Simulation summary

CoPt (#194); r2SCAN; magnetic moment per atom 1.2 μB per atom [measured: CoPt (P4/mmm): saturation moment per atom = 1.2 μB (magnetization)]
AlH4Na (#74); r2SCAN; magnetic moment per atom 0.0 μB per atom
B2Co2O3Se3 (#1); r²SCAN+rVV10; magnetic moment per atom 0.0 μB per atom
Co2GeO5 (P21/c); r²SCAN+U; magnetic moment per atom 0.0 μB per atom
Ca3GeHf2 (#11); r2SCAN; magnetic moment per atom 0.1 μB per atom
WZn3As4 (P1); r²SCAN+rVV10; magnetic moment per atom 0.0 μB per atom
O6Pb2Ti (#150); r²SCAN+rVV10; magnetic moment per atom 0.0 μB per atom
CuMoO2 (#166); r²SCANh; magnetic moment per atom 0.0 μB per atom
V9Fe4B2 (Cmmm); r2SCAN (remark: the magnetic order is undecided); magnetic moment per atom 0.4 μB per atom
CoFeMn2 (#12); r2SCAN; magnetic moment per atom 0.0 μB per atom
Fe2In2Th4AsPO10 (P4mm); r2SCAN; magnetic moment per atom 0.0 μB per atom
NiO5Sc2 (#60); r²SCAN+U; magnetic moment per atom 0.0 μB per atom